At the DFT (PBEsol) level, Hg4S3Te (P3m1) shows a bulk modulus B of 53 GPa. According to DFT (PBE), ordered Al0.5Ga0.5As (F-43m) has a configurational energy (P-4m2 ordering taken as zero) of -0.876 meV per atom. According to DFT (PBE), VWHf2O8 (C2/m) has an electronic density of states near the Fermi level (within about 0.4 eV) of 0.444 states/eV per atom, a spin polarisation near the Fermi level of 66.23 % and a largest on-site spin moment of 2.104 μ_B. At the PBE+D3(BJ) level, InGaS2 (P-3m1) (remark: doubtful) shows a static relative permittivity of 9.5. At the DFT (PBEsol) level, Cd4SnSiO8 (P2/m) shows a calculated E_gap of 0.61 eV. At the revPBE level, Cs2TeCl3I3 (R3m) shows a m_e* of 0.50 m0. According to DFT (PBEsol), TiIrSi2 (P4/mmm) has a calculated E_gap of 0.00 eV. At the DFT (PBE) level, MoHfN2 (P-3m1) ((0001) biaxial strain, ε = +1.5%) shows a strain perpendicular to the (0001) plane of -0.795 %. At the MACE-MPA-0 (machine-learned potential) level, ordered GeS0.8Se0.2 (Immm) shows an E_f of -0.20 eV/atom. At the SCAN level, Li6PtPb2 (P-62m) shows a calculated E_gap of 0.00 eV. According to DFT (PBE), a sheet of ZrSn3S8 (+1.5% uniaxial strain in its plane, at right angles to a shortest lattice vector, other dimensions held) has a CBM depth below vacuum of 5.93 eV. At the LAK level, AuAg7InBi (Pm) shows an E_f of 0.04 eV/atom. At the PBE+U level, Y3BiMn4O14 (R-3m) shows an E_f of -2.61 eV/atom. Experimentally, FePO4 (Pnma) has an ordered moment of 4.15 μB (for Fe, at 2 K, by neutron diffraction, on a powder). According to hybrid DFT (HSE06), FePO4 (Cmcm) has a largest on-site spin moment of 4.285 μ_B. According to DFT (r2SCAN), V2GeO4F2 (Pnma) (-2% biaxial strain in the (100) plane) has a magnetic moment per atom of 0.44 μB per atom. At the MACE-MPA-0 (machine-learned potential) level, AlZnCo (F-43m) shows a polycrystalline longitudinal sound velocity of 5.032 km/s, a polycrystalline transverse sound velocity of 2.069 km/s and an elastic-constant Debye temperature T_D of 282.4 K. According to DFT (PBEsol), ScIn3O6 (R3) (remark: doubtful) has a reciprocal of the direction-averaged inverse hole effective mass of 1.942 m0. According to PBE+U, RbCrTa2O7 (Pmc21) has a calculated band gap on the k-point mesh, which may exceed the true gap (0 if below 0.1 eV) of 2.14 eV. According to WC, hcp Mo (remark: doubtful: it includes the strain energy of another functional's geometry) has a total energy with respect to the body-centered cubic phase of 446.9 meV per atom. According to MACE-MPA-0 (machine-learned potential), PbCdSeTe (P3m1) has an E_f of -0.41 eV/atom. According to DFT (PBEsol), Hf2SrPbO6 (Pmm2) has an atomic volume of 14.1 Å³ per atom. According to PBE+D3(BJ), Zn2Cd4S3Se3 (P3m1) has a calculated minimum direct energy gap of 0.782 eV. According to DFT (PBEsol), Zn3MgCa2O6 (R3) ((0001) biaxial strain, ε = -3%) has a m_e* of 0.26 m0. According to SevenNet-0 (machine-learned potential), CaPbS2 (R-3m) has a softest optical mode frequency at q = 0 (negative if unstable) of 59.50 cm⁻¹. At the DFT (PBE) level, Al3Mo4Sc2C3 (Cmcm) ((001) biaxial strain, ε = +0.8%) shows an electronic density of states near the Fermi level (within about 0.4 eV) of 0.591 states/eV per atom, an energy relative to the unstrained structure of 1.361 meV per atom and a ⟨σ_∥⟩ (tension positive) of 2.172 GPa. When unstrained BeO (wurtzite, P63mc) is measured, the band gap is 10.6 eV. According to hybrid DFT (HSE06), wurtzite BeO (shear strain of +1.12% between the [0001] and [11-20] directions) has a calculated minimum direct energy gap of 9.499 eV. According to DFT (PBEsol), GaInSeTe (Ima2) ((001) biaxial strain, ε = -3.6%) has an atomic volume of 25.6 Å³ per atom. At the PET-OMAD-S (machine-learned potential) level, FeB-type TiSi (Pnma) shows an atomic volume of 14.5 Å³ per atom. According to DFT (PBEsol), Sr2ZrSnO6 (Fm-3m) has a unit cell dimension a of 8.184 angstrom, a density of 5.831 g cm⁻³ and an average nearest-neighbor distance of 2.210 angstrom. According to CHGNet 0.3.0 (machine-learned potential), In4AuCo (R-3m) has an atomic volume of 22.1 Å³ per atom. At the DFT (PBEsol) level, RhGe (Pnma) shows an electronic density of states near the Fermi level (within about 0.4 eV) of 0.433 states/eV per atom. At the DFT (LDA) level, Al2ScYN4 (Pmm2) (-3% uniaxial deformation along [100]) shows a reciprocal of the direction-averaged inverse hole effective mass of 0.423 m0, an energy relative to the unstrained structure of 13.91 meV per atom and a σ (uniaxial, tension positive) of -14.39 GPa.